DFT results

According to DFT-LDA, a sheet of alpha-TiCl3 (R-3) (2 layers) has an E_vac − E_F of 5.4 eV.
According to r2SCAN+D3(BJ)-ATM, the (110) facet of ScYN2 (I41/amd) (16.6 Å slab) has a calculated E_g of 0.8 eV.
At the PET-OMAD-S (machine-learned potential) level, AuY (P21/m) shows a V/N of 23 Å³/atom. Experimentally, AuY (Pm-3m) has a volume of 22.54 Å³/atom (diffraction).
At the r2SCAN meta-GGA level, the (11-20) facet of Al3InAs3Sb (R3m) (8.4 Å slab) shows a VBM depth below vacuum of 5.3 eV.
At the HSE06 hybrid DFT level, the (110) facet of SnInZn (F-43m) (13.9 Å slab) shows a calculated E_g of 0.0 eV.
According to MACE-MPA-0 (machine-learned potential), Fe2Nb2Sc2SiGe3 (Cm) has a speed of sound (shear waves, polycrystal) of 3.196 km s⁻¹ and a Debye temperature (elastic) of 421.0 K.
According to SevenNet-l3i5 (machine-learned potential), lithium orthoniobate (Li3NbO4) (Pmn21) has an E_form of -2.4 eV atom⁻¹.
At the r2SCAN meta-GGA level, Ni5As2 (Ibam) shows an electronic DOS in a window of about ±0.4 eV centered on the Fermi energy of 0.632 states/eV per atom.
At the DFT-LDA level, Co3CsO6 (C2/m) shows an electronic DOS in a window of about ±0.4 eV centered on the Fermi energy of 0.796 states/eV per atom.
According to HISS, the (110) facet of GaZnIr2 (P4/mmm) (8.5 Å slab) has a calculated E_g of 0.0 eV.
According to r2SCAN meta-GGA, a (100) thin film of TiWTa2C4 (ca. 9 Å thick) has an E_vac − E_F of 3.6 eV.
At the PBEsol+DMFT level, Ti(Pd) in delta-Al3Pd2 (P-3m1) (1 out of 18) shows a largest paramagnetic-state d-shell local moment at long times of 0.500 Bohr magnetons and a largest instantaneous d-shell moment m_inst of 1.759 Bohr magnetons.